Computed values

Task: estimate the PBEsol result for Pt3Hg (space group Pm-3m).
Answer: calculated energy gap 0.00 eV

Task: estimate the PBEsol result for galena (lead sulphide).
Answer: density 7.763 g/cm3, ⟨d_NN⟩ 2.947 angstrom, unit-cell edge length a 5.894 angstrom and mean distance d_avg of the 6 nearest atoms from the Pb site 2.947 angstrom
Experimentally, it has a density of 7.5 g/cm³ (300 K) and a = 5.94 Å (cubic).

Task: estimate the PBEsol result for SiO2 (space group I41/amd).
Answer: volume 8.8 Å³/atom
Experiment gives SiO2 (P3221) a volume of 12.54 Å³/atom (diffraction).

Q: What does PW91 give for the cobalt gold silicide CoAuSi2 (space group Pmn21) (remark: doubtful: it includes the strain energy of another functional's geometry)?
A: The formation energy from the elements is -0.09 eV/atom.